Compound & Symmetry & Case & Functional & Remark & Result & lab value \\
\hline
rutile germanium dioxide & - & -2% biaxial strain in the (001) plane & SCAN & - & theoretical widest gap near the Fermi level 1.912 eV; theoretical gap between filled and empty levels 1.912 eV & unstrained GeO2 (rutile, P42/mnm): band gap = 4.6 eV \\
Ir1 O4 Ti1(010) & Cmmm & 9.8 Å thick film & DFT-PBE & - & density of states within about 0.2 eV of the Fermi level 0.529 states/eV per atom & - \\
cuprite (cuprous oxide) & - & (111) facet, 9.7 Å thick film & DFT-PBEsol & - & surface energy 0.91 J/m² & - \\
ordered W₀.₇₅Mo₀.₂₅Se₂ & Imm2 & point defect V_Se⁰ (site 4 of 4), periodic cell with 24 atoms & r2SCAN0 & - & theoretical widest gap near the Fermi level 1.504 eV; theoretical gap between filled and empty levels 1.504 eV & - \\
NiFe & - & (110) film, about 10 Å thick, with Mn for the outermost Fe & WC & - & theoretical band gap 0.00 eV & - \\
2H-aluminum nitride & - & point defect V_N⁰, periodic cell with 36 atoms & DFT-r2SCAN & - & mean outward shift of the defect site's first shell of neighbours -0.010 Å; largest shift of a host atom 0.072 Å & - \\
GeSi4C & P3m1 & (11-20) surface, 3.6 Å film & PET-MAD-S 1.6 (machine-learned potential) & - & surface energy 0.95 J/m² & - \\
ordered Al₀.₂₅Ga₀.₇₅N(010) & Cm & 4.8 Å thick film & DFT-PBE & - & surface energy 1.85 J/m² & - \\
ordered Cd₀.₅Zn₀.₅S(10-10) & P6₃mc & 3.5 Å thick film & DFT-HSE06 & - & theoretical band gap 3.14 eV & - \\
ordered Si₀.₅Ge₀.₅C & - & atomically thin sheet & revTPSS & doubtful: it includes the strain energy of another functional's geometry & energy of mixing from SiC and GeC as such sheets 3.677 meV/atom & - \\
nickel (Ni) & Fm-3m & (111) facet, 10.2 Å thick film & LDA (VWN) & - & magnetic moment 0.64 μB per atom & - \\
rutile hafnium oxide(100) & P4₂/mnm & 12.1 Å thick film & DFT-PBE & - & surface energy 1.23 J/m² & - \\
Al3 As2 Sb1 & P3m1 & - & DFT-r2SCAN & - & lattice constant a 4.132 Å; lattice constant c 10.15 Å & - \\
MgZn3O4 & I-42m & neutral Mg-on-Zn antisite (site 1 of 2), 32-atom cell & DFT-PBE & - & theoretical widest gap near the Fermi level 1.400 eV; theoretical gap between filled and empty levels 1.400 eV & Mg0.25Zn0.75O (alloy, wurtzite, P63mc): band gap = 3.8 eV (film, 300 K, optical absorption) \\
Nb1 O5 Ta1(010) & Cm & 3.8 Å thick film & PET-OMat-S (machine-learned potential) & - & surface energy 0.52 J/m² & - \\
Al1 Co2 Si2(10-10) & P-3m1 & 10.2 Å thick film & DFT-PBE & - & density of states within about 0.2 eV of the Fermi level 0.515 states/eV per atom & - \\